Computed values

Formula & Symmetry & System & Functional & Remark & Result & measured \\
\hline
Zn5NiO6 & C2/m & - & r2SCAN meta-GGA & - & largest on-site spin moment 1.659 μ_B & - \\
Li3UO4 & I4/mmm & - & HSE06 hybrid DFT & - & largest on-site spin moment 0.806 μ_B & - \\
MgVO3 & Cmcm & (100) in-plane biaxial strain of -0.8% & mTASK & - & largest on-site spin moment 1.140 μ_B & - \\
Mn2CdZnO4 & I-42m & on the lattice of Mg2CdZnO4 & HSE06 hybrid DFT & - & largest on-site spin moment 4.216 μ_B & - \\
MnCo2Al & Fm-3m & - & r2SCAN+SOC & - & largest on-site spin moment 2.944 μ_B; maximum magnitude of the site-projected orbital moment 0.011 μ_B & - \\
Sc2Ni2Te & P-6m2 & constrained to the Y2Ni2Te lattice & HSE12s & - & largest on-site spin moment 0.891 μ_B & - \\
NbVF6 & I4/mmm & (001) in-plane biaxial strain of +3% & HSE06 hybrid DFT & - & largest on-site spin moment 2.446 μ_B; elastic strain energy 19.43 meV atom⁻¹; average in-plane normal stress (+ tensile, − compressive) 5.711 GPa & - \\
copper metasilicate & Pmma & under uniaxial strain of +1.5% in the [010] direction & rev-vdW-DF2+U & not the ground state & largest on-site spin moment 0.726 μ_B & - \\
ilmenite-type ZnMnO3 & - & - & GGA-PBEsol & - & largest on-site spin moment 2.530 μ_B & - \\
Mn3ZnS2Te2 & R3m & constrained to the Cd3ZnS2Te2 lattice & DFT-LDA & - & largest on-site spin moment 4.868 μ_B & - \\
NaMoTl2F6 & Fm-3m & - & DD-r2SCANH & - & largest on-site spin moment 2.019 μ_B & - \\
NaOsO3 & R-3c & - & HSE06 hybrid DFT & - & largest on-site spin moment 1.430 μ_B & NaOsO3 (perovskite, Pnma): ordered moment = 1 μB (for Os) \\
vanadium(III) fluoride & Pm-3m & - & r2SCAN+SOC & - & largest on-site spin moment 1.890 μ_B; maximum magnitude of the site-projected orbital moment 0.049 μ_B & - \\
CaCoPtO6 & P312 & constrained to the CaIrPtO6 lattice & r2SCAN meta-GGA & doubtful: two programs disagree under PBEsol & largest on-site spin moment 0.978 μ_B & - \\
CsErS2 & R-3m & - & WC & - & largest on-site spin moment 2.710 μ_B & - \\
LuGdO4 & Cm & - & PBEsol+U & - & largest on-site spin moment 6.848 μ_B & - \\
HgMn4S2Te3 & R3m & - & r2SCAN+rVV10 & not the ground state & largest on-site spin moment 4.590 μ_B & - \\
NaMoIn2F6 & Fm-3m & - & GGA-PBEsol & - & largest on-site spin moment 1.876 μ_B & - \\
CrCdInF6 & P312 & - & HSE06 hybrid DFT & - & largest on-site spin moment 2.591 μ_B & - \\
La6IrO12 & R-3 & under uniaxial strain of +2.4% in the [0001] direction & r2SCAN+D3(BJ)-ATM & - & largest on-site spin moment 1.399 μ_B; elastic strain energy 4.266 meV atom⁻¹; uniaxial stress (tension positive) 3.477 GPa & - \\
rhombohedral erbium oxyfluoride & - & - & HSE06 hybrid DFT & - & largest on-site spin moment 2.968 μ_B & - \\
CaMnCr4Se8 & F-43m & +0.5% uniaxial strain along [111] & GGA-PBEsol & - & largest on-site spin moment 4.201 μ_B; elastic strain energy 0.094 meV atom⁻¹; uniaxial stress (tension positive) 0.274 GPa & - \\
K2InCoO4 & Cm & - & HLE17 & - & largest on-site spin moment 1.799 μ_B & - \\
BaSrLaRuO6 & R3 & under uniaxial strain of -1.5% in the [11-20] direction & r2SCAN+rVV10 & not the ground state & largest on-site spin moment 1.801 μ_B & - \\